First-principles data

* CaRuSi (P4/nmm): r²SCAN calculated band gap 0.00 eV
* orthorhombic CoTe2: GGA-PBE calculated band gap 0.00 eV [observed: band gap = 0 eV (a metal, no gap)]
* NaLuO2 (sodium lutetium oxide) (C2/c): HSE calculated band gap 5.72 eV
* KFeI4 (P4/nbm): r2SCAN+rVV10 calculated band gap 1.14 eV
* Li2CrMoO4 (lithium chromium molybdenum oxide) (R-3m): r2SCAN+U calculated band gap 2.36 eV
* Ga2Al4O9 (gallium aluminum oxide) (P-3c1): DD-r2SCANH with spin-orbit coupling calculated band gap 8.26 eV
* CdAsP (P4322): HSE calculated band gap 1.18 eV
* AgAu3I4 (silver gold iodide) (C2/m): HSE calculated band gap 2.15 eV
* CuBe3S4 (copper beryllium sulfide) (P-4m2): r2SCANh calculated band gap 0.00 eV
* CuInGeSe4 (I-4): HSE06+D3 calculated band gap 1.85 eV [observed: CuInGeSe4 (tetragonal): band gap = 1.26 eV]
* ICl (P21/c): HSE calculated band gap 2.74 eV
* CsLuMo2O8 (P-3m1): DD-r2SCANH with spin-orbit coupling calculated band gap 7.81 eV